[GGA-PBEsol] Al2TiO5 in Cmc21: lattice constant a = 3.633 Å, lattice constant b = 9.451 Å, lattice constant c = 9.534 Å, density = 3.689 g/cm³, mean distance to the nearest neighbour = 1.852 Å, shortest distance from Ti to its first shell of neighbours = 1.817 Å [experiment: Al2TiO5 (Cmcm): density 3.68 g/cm³ (theoretical full density)]
[r²SCAN] orthorhombic calcium titanate, -1% (001) biaxial strain: lattice constant a = 5.406 Å, lattice constant b = 7.563 Å, lattice constant c = 5.417 Å, density = 4.077 g/cm³, mean distance to the nearest neighbour = 2.028 Å, shortest distance from Ti to its first shell of neighbours = 1.940 Å [experiment: CaTiO3 (perovskite, Pnma): a = 3.84 Å (pseudocubic cell, true structure orthorhombic, on the paper's own axes); unstrained CaTiO3 (perovskite, Pnma): density 4 g/cm³ (specific gravity)]
[rev-vdW-DF2] B6N5P in Cm, +0.8% (001) biaxial strain: lattice constant a = 13.24 Å, lattice constant b = 2.596 Å, lattice constant c = 8.288 Å, density = 2.115 g/cm³, mean distance to the nearest neighbour = 1.489 Å, shortest distance from B to its first shell of neighbours = 1.418 Å
[GGA-PBE] Er2Ni3Sn5 in Ibam: lattice constant a = 10.35 Å, lattice constant b = 12.54 Å, lattice constant c = 6.339 Å
[PBE+D3(BJ)] TaMoSe4 in P-6m2, -0.75% (0001) biaxial strain: lattice constant a = 3.328 Å, lattice constant c = 12.69 Å, density = 8.087 g/cm³, mean distance to the nearest neighbour = 2.557 Å, shortest distance from Ta to its first shell of neighbours = 2.577 Å, longest distance from Ta to its first shell of neighbours = 2.577 Å
[GGA-PBE] SrMn2As2 in P-3m1: lattice constant a = 4.221 Å, lattice constant c = 7.283 Å, density = 5.132 g/cm³, mean distance to the nearest neighbour = 2.582 Å, shortest distance from Sr to its first shell of neighbours = 3.159 Å, longest distance from Sr to its first shell of neighbours = 3.159 Å [experiment: a = 4.29, c = 7.24 Å (trigonal, corrugated honeycomb Mn layers, single crystal, 5 K, single-crystal neutron diffraction)]
[GGA-PBEsol] Cd5Al3 in Amm2: lattice constant a = 5.186 Å, lattice constant b = 5.678 Å, lattice constant c = 10.84 Å, density = 6.688 g/cm³, mean distance to the nearest neighbour = 2.813 Å, shortest distance from Cd to its first shell of neighbours = 2.839 Å
[GGA-PBE] ordered Mg0.25Cd0.25Zn0.5O in Amm2: lattice constant a = 3.355 Å, lattice constant b = 7.994 Å, lattice constant c = 8.369 Å, density = 4.905 g/cm³, mean distance to the nearest neighbour = 2.015 Å